MnPS3 (C2/m) (+1.8% shear deformation between [010] and [100]) was studied in DFT-LDA, where its largest spin moment on one atom equals 3.992 μB. In the lab, unstrained MnPS3 (monoclinic layered, antiferromagnetic, C2/m) shows an ordered moment of 4.43 μB (for Mn, neutron powder diffraction).
A two-dimensional structure of FePS4 (lattice fixed to that of NiPS4) was studied in r²SCAN+rVV10, where its largest spin moment on one atom equals 1.019 μB.
Mn4CrB3O10 (Cm) was studied in PBE+U, where its largest spin moment on one atom equals 4.640 μB.
Within HSE03, Li4CuMnO4 (P2/m) is found to have a largest spin moment on one atom of 2.967 μB.
3R-LiTiS2 (R-3m) was studied in PW91 (remark: doubtful), where its largest spin moment on one atom equals 0.001 μB.
MnCr2O4 (F-43m) (+2% biaxial strain in the (001) plane) was studied in r2SCAN meta-GGA, where its largest spin moment on one atom equals 3.964 μB.
Ni6MoO12 (R-3) was studied in PBE+U, where its largest spin moment on one atom equals 1.510 μB.
Within r2SCAN meta-GGA, BaVGe2O7 (Cmcm) is found to have a largest spin moment on one atom of 1.060 μB.